Simulation summary

When a (100) slab of monoclinic AlGaO₃ in #12 (17.7 Å thick film) is calculated with PBEsol, the theoretical smallest direct gap is 3.317 eV. When AlGaO3 (alloy, R-3c) is measured, the band gap is 6.45 eV (film, XPS energy-loss onset).
We ran HSE06@PBE on a (112̄0) slab of hexagonal Y₂O₂S (5.7 Å thick film) and found that its electron affinity is 1.8 eV.
When ScAlO₃ perovskite in #62 is calculated with PBE, the lattice constant a is 5.264 Å, the lattice constant b is 7.299 Å, the lattice constant c is 4.974 Å, the density is 4.169 g/cm³, the mean distance to the nearest neighbour is 1.942 Å and the shortest distance between two atoms is 1.899 Å. When ScAlO3 (Pnma) is measured, a = 5.232, b = 7.205, c = 4.937 Å (283 K, diffraction, on the paper's own axes) and the density is 4.28 g/cm³ (perovskite).
When a (112̄0) slab of ordered PbSe₀.₂Te₀.₈ in #166 (9.0 Å thick film) is calculated with PBE, the theoretical band gap is 0.9 eV.
When a (111) surface slab of Cu (approx. thickness 10 Å, Ir instead of the outermost Cu) is calculated with PBE, the work function is 5.8 eV.
We ran PBE on the point defect Mn_Al in A15 Mo₃Al in #223 (doped with 25% manganese) and found that its lattice constant a is 4.965 Å, its mean distance from the doped site to its 12 nearest neighbours is 2.763 Å and its change in volume per atom is -0.237 %.
We ran PET-OMat-S (machine-learned potential) on Ni₃Pt₅GeSi₃ in #6 and found that its elastic Debye temperature is 220.6 K.
We ran PBE on a (010) slab of indium gallium antimonide (InGa₂Sb₃) in #44 (13.5 Å thick film) and found that its ionization energy is 4.5 eV.